Ta4W (R-3m) by HSE06 => V/N 17.6 Å3/atom
Al2CoFe (#225) by BEEF-vdW => DOS within ~0.2 eV of E_F 0.900 states/eV per atom, ⟨v_F⟩ 2.964 10⁵ m/s
Hf2N (P-3m1) by HSE06 => lowest zone-centre optic mode frequency (negative when imaginary) 117.7 1/cm
KAuF6 (R-3m) by r²SCAN => enthalpy of formation -1.69 eV per atom
Hg2SeTe2Zn (#44), -3.6% uniaxial strain along [100] by PBEsol => lowest zone-centre optic mode frequency (negative when imaginary) 16.39 1/cm
W2MoPd (P4/mmm) by r²SCAN => theoretical band gap E_g 0.00 eV
OZn (#156), +1.2% biaxial strain in the (0001) plane by PET-OMat-S (machine-learned potential) => lowest zone-centre optic mode frequency (negative when imaginary) 59.21 1/cm
CoPd7 (#225) by HSE12 => lowest zone-centre optic mode frequency (negative when imaginary) 89.00 1/cm
MgHgBeS3 (Imm2) by mTASK => electron effective mass 0.35 m₀
LaLi2O4Rh (#10) by WC (remark: doubtful) => electron effective mass 1.57 m₀
CdHgMgTe4Zn (#8), -2% biaxial strain in the (010) plane by r²SCAN => energy relative to the unstrained structure 5.408 meV/atom, mean biaxial stress (tension positive) -1.279 GPa
Al2As2Ga3N3 (#160) by PBEsol => DOS within ~0.2 eV of E_F 0.149 states/eV per atom
CsFH2Sr (#123), at 1.5 GPa by r²SCAN+D3(BJ)-ATM => lowest zone-centre optic mode frequency (negative when imaginary) 58.02 1/cm, orientationally averaged electronic relative permittivity ε_r,∞ 2.829, zero-frequency electronic refractive index (directional average) 1.682, signed birefringence (n_ε − n_ω) -0.005
Co2Fe (C2/c), +1.2% uniaxial strain along [010] by PBEsol => total magnetic moment per atom 1.86 μB per atom
BiInPd3Sn (#146) by OFR2 => DOS within ~0.2 eV of E_F 0.384 states/eV per atom
Zr2Pt2S2Te5Se (Cm) by LDA (remark: doubtful: it includes the strain energy of another functional's geometry) => enthalpy of mixing ΔH_mix from the Pm end members ZrPtSSe3 and ZrPtSTe3 13.98 meV/atom
33R-CSi by HSE06 => theoretical band gap E_g 2.89 eV; vs experiment: band gap 3.0 eV (33R, 4.2 K)
F6SrTe (#12) by SevenNet-l3i5 (machine-learned potential) (remark: doubtful) => enthalpy of formation -2.81 eV per atom
CsLuSe2 (#164) by RS-DDH => theoretical band gap E_g 3.03 eV
Li2PRbS4 (#121) by PBEsol (remark: without LO-TO splitting) => ω_max(Γ) 532 1/cm
CGaTa2 (#160) by vdW-DF2 => V/N 15.2 Å3/atom
Cl6Cs2LuNa double perovskite by r²SCAN => enthalpy of formation -2.45 eV per atom; vs experiment: formation enthalpy -2390 kJ/mol, or -2.48 eV/atom (ideal cryolite (elpasolite), cubic, single crystal, 298 K, solution calorimetry with thermochemical cycle)
Mg2CdZnTe4 (Amm2) by HSE06 => theoretical smallest direct gap 2.270 eV
CO2 (R-3c) by r²SCAN+D3(BJ) => theoretical band gap E_g 7.34 eV